{"formula": "HfZrN₂", "sg": "P4/mmm", "case": "carbon at the nitrogen position (C_{N}) (next to 2 Hf and 4 Zr), 1 out of 16", "xc": "DFT (PBEsol)", "lattice parameter a [Å]": 3.203, "unit-cell parameter c [Å]": 4.530, "average distance from the impurity site to the 6 nearest atoms [Å]": 2.253, "relative change in volume per atom [%]": 0.496}
{"formula": "CrGeTe₂ (001) surface", "sg": "Pnnm", "case": "4.1 Å thick film", "xc": "DFT (PBE)", "surface energy σ [J/m2]": 0.20}
{"formula": "wurtzite cadmium telluride", "sg": "P6₃mc", "xc": "HSE03", "calculated band gap [eV]": 1.45, "expt.": "CdTe (P63mc): band gap 1.47 eV (film, UV-Vis absorption)"}
{"formula": "LuRu₂Si₂", "sg": "I4/mmm", "case": "nickel at the silicon position (Ni_{Si}), 1 out of 10", "xc": "DFT (PBE)", "DOS near EF (about ±0.4 eV) [states/eV per atom]": 0.622}
{"formula": "Al", "sg": "Fm-3m", "case": "(111) surface, 9.3 Å film", "xc": "WC", "remark": "doubtful: it includes the strain energy of another functional's geometry", "surface energy σ [J/m2]": 0.96, "expt.": "Al (Fm-3m): mean surface energy 0.98 J/m²"}
{"formula": "TiO2", "sg": "Pnma", "case": "(010) surface, 5.7 Å film", "xc": "DFT (PBE)", "calculated Eg (direct) [eV]": 3.457, "expt.": "bulk TiO2 (anatase, I41/amd): smallest direct gap 3.98 eV (experiment quoted from earlier work)"}
{"formula": "Mg₄SnSiO₈", "sg": "F-43m", "xc": "DFT (PBEsol)", "ΔHf [eV per atom]": -2.54}
{"formula": "Ca₂GaSn", "sg": "Amm2", "case": "neutral gallium-on-tin antisite defect (Ga_{Sn}), 28-atom simulation cell, with respect to the elemental phases", "xc": "DFT (PBEsol)", "defect formation energy [eV]": 0.67}
{"formula": "vacancy-ordered double perovskite rubidium hexabromoplatinate", "sg": "Fm-3m", "case": "neutral interstitial bromine (Brᵢ), 36-atom supercell", "xc": "rSCAN", "remark": "doubtful: the moment doesn't fit the electron count, so bands are partly filled on this k-mesh", "calculated max. energy gap near EF [eV]": 1.069, "calculated HOMO-LUMO gap [eV]": 0.000}
{"formula": "zinc-blende CdS", "sg": "F-43m", "case": "(110) surface, 4.2 Å film", "xc": "PET-OMAD-S (machine-learned potential)", "surface energy σ [J/m2]": 0.36}
{"formula": "PtNiGe2", "sg": "Pmc21", "case": "(010) surface, 17.9 Å film", "xc": "DFT (PBEsol)", "mean nearest-neighbour (NN) spacing [Å]": 2.391, "slab thickness d between the centres of the outermost atoms [Å]": 16.42, "minimum interatomic distance [Å]": 2.360}
{"formula": "BaPtSi₃", "sg": "I4mm", "case": "neutral interstitial silicon (Siᵢ), 25-atom supercell", "xc": "DFT (PBE)", "DOS near EF (about ±0.4 eV) [states/eV per atom]": 0.304}
{"formula": "Li₂TaNbO₆", "sg": "Fm-3m", "xc": "DFT (PBEsol)", "volume [Å³ per atom]": 12.1}
{"formula": "Ga₂AlP₃ (100) surface", "sg": "Imm2", "case": "5.8 Å thick film", "xc": "HSE06@PBE", "electron affinity (EA) [eV]": 4.88}
{"formula": "ThCo₂Sn₂", "sg": "P4/nmm", "xc": "DFT (PBEsol)", "DOS near EF (about ±0.2 eV) [states/eV per atom]": 0.897, "DOS spin polarization near EF [%]": 2.71, "maximum atom-resolved spin moment [μB]": 0.673}
{"formula": "rock-salt calcium selenide (110) surface", "case": "6.2 Å thick film", "xc": "DFT (PBEsol)", "electron affinity (EA) [eV]": 2.83, "expt.": "CaSe (Fm-3m): electron affinity 2.32 eV (temperature dependence of conductivity and thermionic emission)"}